DFT results

According to DFT (PBEsol), Ni4Pd3Pt [I4/mmm, #139] has a lattice constant a of 3.771 Å, a lattice constant c of 14.24 Å, a density of 12.29 g/cm³ and a mean distance to the nearest neighbour of 2.591 Å.
At the DFT (r2SCAN) level, Ti2W3Si2C7 [R3m, #160] (+2% uniaxial strain along [0001]) shows a lattice constant a of 3.178 Å, a lattice constant c of 59.16 Å, a density of 7.580 g/cm³, a mean distance to the nearest neighbour of 1.974 Å, a shortest distance from Ti to its first shell of neighbours of 1.985 Å and a longest distance from Ti to its first shell of neighbours of 2.185 Å.
At the hybrid DFT (HSE06) level, CuAuK4AsP [Cm, #8] (at 3 GPa) shows a lattice constant a of 7.439 Å, a lattice constant b of 9.611 Å, a lattice constant c of 5.718 Å, a density of 4.248 g/cm³, a mean distance to the nearest neighbour of 2.781 Å and a shortest distance from K to its first shell of neighbours of 3.256 Å.
At the DFT (r2SCAN) level, Ga4In3Sb4As3 [R3m, #160] (+2.4% biaxial strain in the (0001) plane) shows a lattice constant a of 4.436 Å, a lattice constant c of 73.65 Å, a density of 5.300 g/cm³, a mean distance to the nearest neighbour of 2.621 Å, a shortest distance from In to its first shell of neighbours of 2.637 Å and a longest distance from In to its first shell of neighbours of 2.832 Å.
According to hybrid DFT (HSE06), hexagonal ZnTe [P63mc, #186] (-2% uniaxial strain along [11-20]) has a lattice constant a of 4.337 Å, a lattice constant c of 7.150 Å, a density of 5.582 g/cm³, a mean distance to the nearest neighbour of 2.645 Å, a shortest distance from Te to its first shell of neighbours of 2.645 Å and a longest distance from Te to its first shell of neighbours of 2.662 Å. Measurements on unstrained ZnTe (hexagonal high-temperature form, P63mc) find a = 4.31, c = 7.09 Å (high-temperature form, above 430 C). Measurements on unstrained ZnTe (zincblende, F-43m) find a density of 5.65 g/cm³ (300 K).
According to hybrid DFT (HSE06), WSe3O12 [C2, #5] (-1% uniaxial strain along [001]) has a lattice constant a of 9.581 Å, a lattice constant b of 7.924 Å, a lattice constant c of 4.524 Å, a density of 6.709 g/cm³, a mean distance to the nearest neighbour of 1.780 Å and a shortest distance from O to its first shell of neighbours of 1.725 Å.
According to DFT (r2SCAN), α-Ga4GeO8 (-3% uniaxial strain along [010]) has a lattice constant a of 12.45 Å, a lattice constant b of 2.921 Å, a lattice constant c of 9.492 Å, a density of 5.658 g/cm³, a mean distance to the nearest neighbour of 1.850 Å and a shortest distance from O to its first shell of neighbours of 1.815 Å. When Ga4GeO8 (C2/m) is measured, a = 12.169, b = 3.005, c = 9.414 Å (diffraction, on the paper's own axes).
At the DFT (PBEsol) level, Cu5Ge [R32, #155] shows a lattice constant a of 4.440 Å, a lattice constant c of 12.52 Å, a density of 9.100 g/cm³ and a mean distance to the nearest neighbour of 2.553 Å.
At the DFT (PBEsol) level, CoPt4Ni3 [I4/mmm] (at 4.5 GPa) shows a lattice constant a of 3.765 Å, a lattice constant c of 14.28 Å, a density of 16.66 g/cm³, a mean distance to the nearest neighbour of 2.589 Å, a shortest distance from Pt to its first shell of neighbours of 2.588 Å and a longest distance from Pt to its first shell of neighbours of 2.662 Å.
According to DFT (r2SCAN), PbGeAs2 [I-42d, #122] (at 4 GPa) has a lattice constant a of 6.979 Å, a lattice constant c of 7.957 Å, a density of 7.365 g/cm³, a mean distance to the nearest neighbour of 2.538 Å, a shortest distance from Ge to its first shell of neighbours of 2.396 Å and a longest distance from Ge to its first shell of neighbours of 2.396 Å.
According to r²SCAN+rVV10, GeS [P21/m, #11] has a lattice constant a of 4.479 Å, a lattice constant b of 3.634 Å, a lattice constant c of 5.636 Å, a density of 4.055 g/cm³, a mean distance to the nearest neighbour of 2.404 Å and a β of the conventional cell of 110.8 °. In experiments on GeS (amorphous), the density is 3.31 g/cm³ (freshly precipitated powder).
At the DFT (r2SCAN) level, Sn2In3Ni4Sb [P3m1, #156] shows a lattice constant a of 4.108 Å, a lattice constant c of 12.76 Å, a density of 8.356 g/cm³, a mean distance to the nearest neighbour of 2.556 Å, a shortest distance from Sb to its first shell of neighbours of 2.648 Å and a longest distance from Sb to its first shell of neighbours of 2.685 Å.
At the HSE06+D3 level, C9H9NO2 [P-1, #2] (-2.4% biaxial strain in the (001) plane) shows a lattice constant a of 7.120 Å, a lattice constant b of 7.927 Å, a lattice constant c of 8.320 Å, a density of 1.474 g/cm³, a mean distance to the nearest neighbour of 1.132 Å and a shortest distance from N to its first shell of neighbours of 1.010 Å.
At the r²SCAN+D3(BJ) level, C10H12Cl2AgN4O2 [P-1, #2] (at 3 GPa) shows a lattice constant a of 3.526 Å, a lattice constant b of 7.053 Å, a lattice constant c of 11.43 Å, a density of 2.358 g/cm³, a mean distance to the nearest neighbour of 1.268 Å and a shortest distance from N to its first shell of neighbours of 1.321 Å.
At the DFT (PBEsol) level, ZnNi7 [Fm-3m, #225] shows a lattice constant a of 6.974 Å, a density of 9.325 g/cm³ and a mean distance to the nearest neighbour of 2.466 Å.
At the hybrid DFT (HSE06) level, InSiO3 [P-31m, #162] (-1% uniaxial strain along [1-100]) shows a lattice constant a of 5.167 Å, a lattice constant c of 5.781 Å, a density of 4.712 g/cm³, a mean distance to the nearest neighbour of 1.758 Å, a shortest distance from In to its first shell of neighbours of 2.155 Å and a longest distance from In to its first shell of neighbours of 2.171 Å.
At the DFT (PBEsol) level, Mn3Ge [Pm-3m, #221] shows a lattice constant a of 3.593 Å, a density of 8.500 g/cm³, a mean distance to the nearest neighbour of 2.541 Å, a shortest distance from Ge to its first shell of neighbours of 2.541 Å and a longest distance from Ge to its first shell of neighbours of 2.541 Å.
According to DFT (r2SCAN), Pt3Ge [I4/mcm, #140] (at 6 GPa) has a lattice constant a of 5.483 Å, a lattice constant c of 7.943 Å, a density of 18.30 g/cm³, a mean distance to the nearest neighbour of 2.550 Å, a shortest distance from Ge to its first shell of neighbours of 2.486 Å and a longest distance from Ge to its first shell of neighbours of 3.100 Å.
At the DFT (PBEsol) level, Fe3Al [I4/mmm] (-3% biaxial strain in the (001) plane) shows a lattice constant a of 3.868 Å, a lattice constant c of 12.14 Å, a density of 7.110 g/cm³, a mean distance to the nearest neighbour of 2.455 Å, a shortest distance from Al to its first shell of neighbours of 2.453 Å and a longest distance from Al to its first shell of neighbours of 2.465 Å. When unstrained Fe3Al (Fm-3m) is measured, the density is 6.72 g/cm³.
According to DFT (r2SCAN), Al3In5P4Sb4 [R3m, #160] has a lattice constant a of 4.299 Å, a lattice constant c of 84.43 Å, a density of 4.668 g/cm³, a mean distance to the nearest neighbour of 2.559 Å, a shortest distance from In to its first shell of neighbours of 2.545 Å and a longest distance from In to its first shell of neighbours of 2.833 Å.
At the DFT (r2SCAN) level, In3GaBAs5 [R3m] shows a lattice constant a of 4.090 Å, a lattice constant c of 50.62 Å, a density of 5.433 g/cm³ and a mean distance to the nearest neighbour of 2.432 Å.
According to rVV10, C5H7N11O6 [P-1, #2] (at 1 GPa) has a lattice constant a of 6.536 Å, a lattice constant b of 7.129 Å, a lattice constant c of 11.86 Å, a density of 1.950 g/cm³, a mean distance to the nearest neighbour of 1.186 Å and a shortest distance from H to its first shell of neighbours of 1.023 Å. In the lab, C5H7N11O6 (P-1) shows a = 6.843, b = 7.191, c = 12.012 Å (single crystal, 150 K, single-crystal X-ray diffraction, on the paper's own axes).
According to DFT (PBEsol), GaCoRhHf [F-43m, #216] has a lattice constant a of 6.126 Å, a density of 11.85 g/cm³, a mean distance to the nearest neighbour of 2.653 Å, a shortest distance from Hf to its first shell of neighbours of 2.653 Å and a longest distance from Hf to its first shell of neighbours of 2.653 Å.
At the r²SCAN+D3(BJ) level, C2I4O2Pt2 [C2/c] (at 1 GPa) shows a lattice constant a of 10.37 Å, a lattice constant b of 8.673 Å, a lattice constant c of 12.67 Å, a density of 5.969 g/cm³, a mean distance to the nearest neighbour of 1.877 Å and a shortest distance from I to its first shell of neighbours of 2.623 Å.